Simulation summary

[PBEsol] Mg1 Ni4 Sb1 (C2/m, #12): formation enthalpy = -0.1 eV atom⁻¹
[PBEsol] Zr2ZnN (R-3m): mean density of states in a window of roughly ±0.2 eV centred on E_F = 0.577 states/eV per atom, average Fermi velocity = 3.463 10⁵ m/s, VRH shear modulus G = 59.45 GPa, E_VRH = 155.6 GPa, elastic stiffness coefficient c11 = 268.6 GPa, elastic stiffness coefficient c12 = 67.00 GPa
[AM05] Br3 Cl1 Pb1 Sr1 (Pmm2, #25): formation enthalpy = -1.6 eV atom⁻¹
[LDA] Bi1 K2 O6 Ta1 (Fm-3m, #225): formation enthalpy = -2.2 eV atom⁻¹
[HSE06] L12 Ni3Si, +6.75% shear strain between [110] and [001]: mean density of states in a window of roughly ±0.2 eV centred on E_F = 0.339 states/eV per atom, average Fermi velocity = 1.991 10⁵ m/s, energy difference ΔE with respect to the unstrained lattice = 20.23 meV atom⁻¹, τ_shear = 9.275 GPa
[HSE06] Cu4 Ge1 Hg2 S8 Si1 (Pm, #6), +0.5% uniaxial strain along [100]: wavenumber of the lowest-lying optical phonon at the Brillouin zone centre (negative if imaginary) = 36.51 cm^-1
[HISS+SOC] Ag2 S2 Sr1 (P-3m1, #164): wavenumber of the lowest-lying optical phonon at the Brillouin zone centre (negative if imaginary) = 67.99 cm^-1
[PBEsol] LiAg3TiS4 (P-43m): average electron effective mass = 1.69 m_e
[M08-HX] 2H-MoTe2, +1% uniaxial strain along [11-20]: calculated band-gap energy = 3.0 eV; vs experiment: unstrained MoTe2 (2H (alpha), P63/mmc): band gap = 0.96 eV (77 K, scanning tunneling spectroscopy)
[vdW-DF2] Fe1 Nb3 Rh2 (P4/mmm, #123): calculated band-gap energy = 0.0 eV
[SCAN+rVV10] Mg3CdZn4Se8 (P3m1), on the lattice of Mg3CdZn4S8: calculated band-gap energy = 1.9 eV
[LDA] C2 Sc3 (P-3m1, #164): mean density of states in a window of roughly ±0.2 eV centred on E_F = 0.542 states/eV per atom